[LAK] AcAgSeO6 (space group No. 149): density of states within about 0.2 eV of the Fermi level = 0.881 states/eV per atom
[r2SCAN] Ti2FePd9 (space group No. 123): volume = 14.7 Å³ per atom
[r2SCAN] BaAl2Zr2O8 (space group No. 147): calculated smallest direct gap = 4.990 eV
[PBEsol] InScB2N4 (space group No. 156) (remark: without LO-TO splitting): highest zone-center phonon = 1169 cm⁻¹
[PBEsol] LiLuNiPb (space group No. 216), +1% equibiaxial strain in (001): calculated band gap = 0.30 eV
[HSE06@PBE] α-gallia (space group No. 167): calculated smallest direct gap = 4.602 eV; vs experimental value: smallest direct gap 5.3 eV (α (corundum))
[r2SCAN+rVV10] Au3InSn2 (space group No. 99): density = 12.03 g/cm³, mean distance to the nearest neighbour = 2.913 Å, lattice constant a = 3.476 Å, lattice constant c = 10.78 Å, mean distance from the Au site to its first shell of neighbours = 2.930 Å
[HSE06] nickel germanide (NiGe) (space group No. 12), +1% equibiaxial strain in (001): density of states within about 0.2 eV of the Fermi level = 0.244 states/eV per atom, energy relative to the unstrained cell = 2.242 meV/atom, mean in-plane stress, positive in tension = 2.774 GPa
[MACE-MPA-0 (machine-learned potential)] NiPd3Te6 (space group No. 160): lowest optical phonon at the zone centre (negative if imaginary) = 16.69 cm⁻¹
[M08-SO] InGaS3 (space group No. 169): calculated smallest direct gap = 5.198 eV; vs experimental value: band gap 2.73 eV (imaging spectroscopic ellipsometry)
[vdW-DF-cx] aluminium niobate (AlNbO4) (space group No. 18), +1% equibiaxial strain in (100): volume = 10.3 Å³ per atom
[PET-MAD-S 1.6 (machine-learned potential)] Mg3Hg4Se7 (space group R3m): elastic constant C44 = 13.21 GPa, Poisson's ratio (Hill average) = 0.361, longitudinal speed of sound in a polycrystal = 3.327 km/s, transverse speed of sound in a polycrystal = 1.553 km/s, elastic Debye temperature = 170.8 K
[r2SCAN] CrAl (space group No. 227), +3% equibiaxial strain in (110): calculated smallest direct gap = 1.030 eV
[LDA] Au2CuSn (space group Fm-3m), at 2 GPa: calculated band gap = 0.00 eV
[MACE-MPA-0 (machine-learned potential)] NiZrGeAs (space group No. 129): volume = 16.3 Å³ per atom
[PET-OMat-S (machine-learned potential)] HfTa2Ir3Zn6 (space group No. 35): formation energy = -0.28 eV per atom
[PET-OMat-S (machine-learned potential)] Mn2Cd5Ga (space group No. 55): shear modulus (Hill average) = 21.16 GPa, Young's modulus (Hill average) = 56.20 GPa, Poisson's ratio (Hill average) = 0.328, longitudinal speed of sound in a polycrystal = 3.207 km/s, transverse speed of sound in a polycrystal = 1.622 km/s, elastic Debye temperature = 202.4 K
[HSE06] Sr4GeS5 (space group No. 87): volume = 26.1 Å³ per atom
[r2SCAN] GdZn2SiGe (space group No. 123): density of states within about 0.4 eV of the Fermi level = 0.316 states/eV per atom, spin polarisation near the Fermi level = -9.13 %, largest spin moment on one atom = 6.842 μB
[r2SCAN] Mn3Fe2IrSi6 (space group C2/m): density = 8.136 g/cm³, mean distance to the nearest neighbour = 2.366 Å, lattice constant a = 7.910 Å, lattice constant b = 5.581 Å, lattice constant c = 6.220 Å, β of the conventional cell = 108.7 °
[PBEsol] YIn4 (space group No. 11): density of states within about 0.2 eV of the Fermi level = 0.416 states/eV per atom
[r2SCAN+D3(BJ)] TiZr3S4Se4 (space group P3m1): shear modulus (Hill average) = 18.57 GPa, Young's modulus (Hill average) = 47.98 GPa, elastic constant C11 = 134.8 GPa, elastic constant C12 = 48.98 GPa, elastic constant C13 = 10.75 GPa, elastic constant C33 = 32.10 GPa
[r2SCAN+rVV10] Hf4S6SeTe (space group No. 156): formation energy = -1.72 eV per atom
[vdW-DF-cx] Hg3Cd3SSe5 (space group No. 156): volume = 29.0 Å³ per atom
[TM] LaSc5SiSe3S2 (space group Cm): density of states within about 0.4 eV of the Fermi level = 0.467 states/eV per atom
[HSE06] Ba3MoO6 (space group No. 12), +4.5% shear deformation between [100] and [010]: calculated smallest direct gap = 3.727 eV, hole mass (harmonic mean over directions) = 1.755 m_e, energy relative to the unstrained cell = 0.993 meV/atom, shear stress = 0.507 GPa
[MS1] alpha-PbO2-type GeO2 (space group Pbcn): electron effective mass = 0.22 electron masses
[r2SCAN] Fe3CuPtNi7 (space group Pmmm): magnetic moment = 1.22 μB per atom
[PET-OMat-S (machine-learned potential)] PdZn2Al (space group No. 194) (remark: without LO-TO splitting): highest zone-center phonon = 317 cm⁻¹
[HSE06+D3] 1T-platinum(IV) sulfide (remark: doubtful: two programs disagree under rVV10): lattice constant c = 5.121 Å; vs experimental value: c = 5.019 Å (CdI2 type)
[r2SCAN] TlCuO2 (space group No. 194), under biaxial strain of +3% in the (0001) plane, other dimensions fixed: mean distance to the nearest neighbour = 1.955 Å, shortest distance from O to its first shell of neighbours = 1.825 Å, longest distance from O to its first shell of neighbours = 1.825 Å
[LDA] Cu2Ge2SSe3 (space group No. 139), at 4 GPa: calculated band gap = 0.00 eV